Calculated properties

Calculations on Tl3AsS3 (R3c) with r2SCAN+rVV10 yield a mean atomic volume of 27.7 Å3/atom. Experimentally, Tl3AsS3 (R3m) has a volume of 26.41 Å³/atom (diffraction).
Calculations on the sodium copper sulfide Na2Cu5S5 (P3m1, no. 156) (element: Cu) with r2SCAN meta-GGA yield a main component Vzz of the copper EFG tensor of 10.49 10²¹ V/m², an EFG asymmetry parameter η at Cu of 0.00, a ⁶³Cu quadrupole coupling constant of 55.80 MHz and a quadrupole resonance frequency ν_NQR of ⁶³Cu of 27.90 MHz.
With r2SCAN+rVV10, we obtain for HoTeF (R-3m, no. 166) (remark: 4f levels left out) a calculated energy gap of 2.39 eV.
Calculations on the cesium tin fluoride Cs3SnF5 (Amm2, no. 38) with r2SCAN meta-GGA yield a calculated energy gap of 3.35 eV.
Calculations on the rubidium sodium nickel fluoride RbNa2NiF6 (P-1, no. 2) with r2SCAN+U (remark: the magnetic order is undecided) yield a largest atomic magnetic moment of 0.91 μ_B, a net magnetization of 0.09 T and an energetic preference for ferromagnetism over the lowest-lying alternative ordering of 0.0 meV per magnetic atom.
With HSE06 hybrid DFT, we obtain for the calcium vanadium oxide CaVO2 (R-3m, no. 166) a calculated lowest direct bandgap of 3.32 eV.
With r2SCAN meta-GGA, we obtain for ZrMn6Pb2Sn2P2 (P6/mmm) a mean atomic volume of 19.2 Å3/atom.
Calculations on the Mo-Pt-Al compound MoPt2Al7 (I4/mmm, no. 139) with r2SCAN meta-GGA yield a density of 6.88 g/cm³, an E_compound − E_competing phases of 75 meV atom⁻¹, a cohesive energy (E_coh) of 4.86 eV atom⁻¹ and a total density of states (TDOS) at EF of 0.32 per eV per atom.
With DFT (PBE), we obtain for Heusler Ni2HfSn an E_f of -0.48 eV atom⁻¹.
With r2SCAN meta-GGA, we obtain for ordered K0.5Na2.5NbO4 (P-4, no. 81) an E_f of -2.35 eV atom⁻¹.
Calculations on ScSbTe3 (R3m, no. 160) with r2SCAN+D4 yield a density of 5.81 g/cm³ and an E_compound − E_competing phases of 16 meV atom⁻¹.
With r2SCAN meta-GGA, we obtain for LiYAuGe2 (I-4m2) a density of 7.87 g/cm³, an E_compound − E_competing phases of -15 meV atom⁻¹, a cohesive energy (E_coh) of 4.08 eV atom⁻¹ and a total density of states (TDOS) at EF of 0.21 per eV per atom.
Calculations on the lanthanum iridium silicide LaIrSi (P6_3/mmc, no. 194) with DFT (PBE) yield an E_f of -0.92 eV atom⁻¹.
With r2SCAN meta-GGA, we obtain for LiSiBO4 (I-4) a rigidity modulus of 69 GPa and a Young's modulus of elasticity of 166 GPa.
Calculations on the ruthenium iridium boride RuIr3B4 (P6_3/mmc, no. 194) with r2SCAN meta-GGA yield a density of 14.48 g/cm³, a cohesive energy (E_coh) of 6.79 eV atom⁻¹ and a total density of states (TDOS) at EF of 0.31 per eV per atom.
Calculations on CaZn(CO3)2 (R32, no. 155) (spin polarisation off) with r2SCAN meta-GGA yield a density of 3.43 g/cm³ and a cohesive energy (E_coh) of 5.55 eV atom⁻¹. As measured, CaZn(CO3)2 (minrecordite, R-3) has a density of 3.45 g/cm³.
Calculations on B2O3 (P21) with r2SCAN+rVV10 yield a net magnetic moment μ of 0.00 μB/atom.
With r2SCAN meta-GGA, we obtain for Hf4OsIr3 (Im-3m) an E_f of -0.88 eV atom⁻¹.
Calculations on the indium hafnium niobium oxide InHf2NbO8 (P1, no. 1) (compare: mixture) with DFT (PBEsol) yield a PBEsol equilibrium volume of 11.48 Å3/atom and a PBEsol formation enthalpy ΔHf at 0 K of -2.904 eV atom⁻¹.
Calculations on wurtzite beryllium monoxide with HSE06 hybrid DFT yield a calculated energy gap of 9.64 eV. Experiment gives BeO (P63mc) a band gap of 10.6 eV (wurtzite).
Calculations on the barium hafnium tin oxide Ba2HfSnO6 (P4/mmm, no. 123) with G0W0 from r2SCAN yield a calculated minimum direct gap minus fundamental gap from G0W0, excluding exciton binding of 0.06 eV.
With PBEsol+DMFT at 600 K with a fixed double counting, we obtain for Ni2Ga3 (P-3m1) (double counting: fixed, kelvin: 600) a magnetic-ion share of the DMFT DOS at the gap edge where that share is smaller (0 if gapless or if a wide band sets the gap) of 0.0 %.
Calculations on Cs3Zr2Cl9 (R-3c) (compare: mixture) with RPBE yield a volume V from the Hammer–Hansen–Nørskov functional (RPBE) of 38.76 Å3/atom and a RPBE formation energy of -1.912 eV atom⁻¹.
Calculations on Cs4AsI (Pmc2_1, no. 26) with r2SCAN+rVV10 yield a mean atomic volume of 48.8 Å3/atom.
With r2SCAN meta-GGA, we obtain for the ytterbium lutetium oxide YbLuO3 (R3c, no. 161) a largest atomic magnetic moment of 0.93 μ_B and a net magnetization of 0.17 T.
With r2SCAN+rVV10, we obtain for the rubidium scandium tin selenide Rb2Sc2SnSe5 (P2_1/m, no. 11) a mean atomic volume of 30.2 Å3/atom.
With r2SCAN+rVV10, we obtain for the thallium lead copper oxide TlPbCuO2 (P-1, no. 2) a net magnetic moment μ of 0.00 μB/atom.
With G0W0 with the Bethe-Salpeter equation (from r2SCAN), we obtain for natisite-type lithium titanosilicate (remark: estimated for the indirect exciton, with the direct one at 5.12 eV) a calculated optical gap E_opt from G_0W_0 plus the Bethe-Salpeter equation of 4.77 eV.
With r2SCAN meta-GGA, we obtain for CsTaF6 (Fm-3m) a mean atomic volume of 29.9 Å3/atom.
With r2SCAN meta-GGA, we obtain for ThCr2Si2-type SrRh2As2 a density of 7.39 g/cm³, an E_compound − E_competing phases of -25 meV atom⁻¹, a cohesive energy (E_coh) of 4.57 eV atom⁻¹ and a total density of states (TDOS) at EF of 0.63 per eV per atom.
With DFT (PBE), we obtain for the manganese chromium nitride MnCr3N4 (P-6m2, no. 187) a largest atomic magnetic moment of 1.04 μ_B, a net magnetization of 0.00 T, a Fermi-level spin polarization magnitude of 0.0 % and an energetic preference for ferromagnetism over the lowest-lying alternative ordering of -8 meV per magnetic atom.
Calculations on BiCdWO4(AsO4) (I-4, no. 82) with HSE06 hybrid DFT yield a calculated energy gap of 4.21 eV.